| compound | symmetry | theory | result | measured |
|---|---|---|---|---|
| wurtzite BeSe | - | GGA-PBE | ρ 4.188 g/cm³; mean NN distance 2.243 Å; lattice parameter a 3.656 Å; c 6.027 Å; mean bond length between the Se site and its 4 nearest neighbours 2.246 Å | BeSe (sphalerite, F-43m): density 4.315 g/cm³ |
| ScGa2AlO6 | Cm | GGA-PBE | ρ 4.570 g/cm³; mean NN distance 1.892 Å; lattice parameter a 12.52 Å; b-axis lattice constant 3.099 Å; c 5.920 Å; lattice angle β of the conventional cell 103.4 deg | - |
| TaHfIn₂Si₂ | P-3m1 | GGA-PBE | ρ 9.570 g/cm³; mean NN distance 2.742 Å; lattice parameter a 4.796 Å; c 5.621 Å; mean bond length between the Ta site and its 14 nearest neighbours 3.044 Å | - |
| Ti₂S | P-3m1 | GGA-PBEsol | ρ 4.510 g/cm³; mean NN distance 2.380 Å; lattice parameter a 3.268 Å; c 5.087 Å; mean bond length between the S site and its 6 nearest neighbours 2.380 Å | Ti2S (Pnnm): density 4.8 g/cm³ |
| Pb₄HgCo | I422 | GGA-PBE | ρ 11.53 g/cm³; mean NN distance 3.031 Å; lattice parameter a 7.468 Å; c 5.619 Å; mean bond length between the Co site and its 10 nearest neighbours 3.075 Å | - |
| wurtzite ZnTe | P6₃mc | r²SCAN | ρ 5.604 g/cm³; mean NN distance 2.647 Å; lattice parameter a 4.312 Å; c 7.100 Å; mean bond length between the Te site and its 4 nearest neighbours 2.648 Å | a = 4.27, c = 6.99 Å (diffraction); ZnTe (sphalerite, F-43m): density 5.68 g/cm³ |
| Ti₂BiNaO₆ | I-42m | GGA-PBEsol | ρ 6.223 g/cm³; mean NN distance 2.051 Å; lattice parameter a 5.378 Å; c 7.818 Å; mean bond length between the Bi site and its 8 nearest neighbours 2.542 Å | Na0.5Bi0.5TiO3 (alloy, rhombohedral perovskite, R3c): density 6.01 g/cm³ (ceramic, X-ray density, powder XRD Rietveld) |
| Ni₂PtPd | P2/m | GGA-PBE | ρ 12.93 g/cm³; mean NN distance 2.632 Å; lattice parameter a 4.513 Å; b-axis lattice constant 2.711 Å; c 4.685 Å; lattice angle β of the conventional cell 110.2 deg | - |